First-principles data

compound; space group; system; method; remark; result; experiment
orthorhombic BeGaAsTe; Pna2₁; -; r2SCAN+rVV10; -; "lowest optical vibration at Γ 61 cm⁻¹; highest vibration at Γ, with the longitudinal shift 558 cm⁻¹; largest principal static permittivity 11.4"; -
MgAl₂O₄ spinel; -; temperature: 300; DFT (r2SCAN); -; "lattice thermal conductivity in its best direction at 300 K by the Boltzmann equation in r2SCAN 35.69 W/(m K); mean lattice thermal conductivity with one isotope of each element at 300 K by the Boltzmann equation in r2SCAN 36.25 W/(m K); share of the heat-carrying phonons' scattering that is by four-phonon collisions at 300 K by the Boltzmann equation in r2SCAN 2.6 %; free path beyond which half of the heat is carried at 300 K by the Boltzmann equation in r2SCAN 87.5 nm; lattice thermal conductivity along a at 300 K by the Boltzmann equation in r2SCAN 35.69 W/(m K); lattice thermal conductivity along b at 300 K by the Boltzmann equation in r2SCAN 35.69 W/(m K)"; thermal conductivity 23 W/(m K) (single crystal, 303 K, digitized by NIST from a figure with several data sets)
Ba2YNbO6; I4/m; -; hybrid DFT (HSE06); -; calculated least direct gap 4.60 eV; Ba2YNbO6 (Fm-3m): band gap 3.8 eV (powder, diffuse reflectance)
trigonal Sr₈Zr₂Ta₁₉Fe₁₉Co₂Sb₂₁S₈; P3m1; -; DFT (r2SCAN); -; "energy above competing phases 23 meV/atom; cohesive energy 5.13 eV/atom"; -
InTe-II; -; (111) slab; DFT (r2SCAN); -; work function 4.09 eV; -
NaMoO2; P-1; temperature: 900, bands: hse06, carriers: electrons, doping: 19; strained cells' levels (r2SCAN, without spin-orbit coupling); -; electrons' deformation potential 1.4 eV; -
cubic Tb₄CuAl₁₂; Im3̄m; -; DFT (r2SCAN); 4f moments left out; net magnetic moment 0.00 μB per atom; -
tetragonal LiSrGa₂AlN₄; P4₂/m; -; hybrid DFT (HSE06); -; calculated band gap 3.66 eV; -